Computed values

SCAN run on titanium bismuth iron oxide (TiBi2FeO6) (space group C2/m) (remark: doubtful) finished: net spin moment = 0.42 μ_B/atom
Stillinger-Weber (force field) run on Cd8SSe7 (space group Pm), +3% shear strain between [100] and [010] finished: strain energy = 2.410 meV per atom, stress in shear = 0.943 GPa
LAK run on SnKI2Br (space group Amm2), at 1.5 GPa finished: calculated energy gap = 0.27 eV
PBEsol run on Al2Ru intermetallic (space group P-3m1) finished: calculated energy gap = 0.00 eV; vs observed: Al2Ru (Fddd): band gap 0.3 eV (polycrystal, 95% dense, Arrhenius fit of resistivity above 500 K)
LDA run on CdI2-type MgI2, -1% biaxial strain in the (0001) plane finished: mh* (harmonic average over directions) = 0.585 m0, strain energy = 1.246 meV per atom, mean in-plane normal stress in the tension-positive convention = -0.652 GPa
PET-MAD-S 1.6 (machine-learned potential) run on B2 TiPd (space group Pm-3m) finished: formation energy from the elements = -0.47 eV per atom
PBE run on Mn2Ni (space group I4/mmm) (remark: not the ground state) finished: net spin moment = 0.81 μ_B/atom
PBEsol run on ScTeCl, sheet finished: mh* (harmonic average over directions) = 1.528 m0